Simulation summary

[DFT (PBEsol)] ilmenite-type magnesium metasilicate: bulk elastic modulus = 202 GPa [expt.: bulk modulus 212 GPa (ilmenite, adiabatic)]
[DFT (PBEsol)] CuIr (P-3m1): bulk elastic modulus = 255 GPa
[PET-OMAD-S (machine-learned potential)] half-Heusler MgNiSb (F-43m): bulk elastic modulus = 88 GPa
[DFT (PBEsol)] AlN (aluminium nitride): bulk elastic modulus = 202 GPa [expt.: bulk modulus 220 GPa (wurtzite)]
[DFT (PBEsol)] BaMg2Sb2 (C2/m): bulk elastic modulus = 40 GPa
[DFT (PBEsol)] Li2CaSiO4 (lithium calcium orthosilicate) (I-42m): bulk elastic modulus = 98 GPa
[PBE+D3(BJ)] brucite H2MgO2 (P-3m1), under uniaxial strain of +0.5% in the [11-20] direction: bulk elastic modulus = 57 GPa [expt.: unstrained H2MgO2 (P-3m1): bulk modulus 46 GPa (Brillouin scattering)]
[PET-MAD-S 1.6 (machine-learned potential)] ScAlAs2 (P3m1): bulk elastic modulus = 62 GPa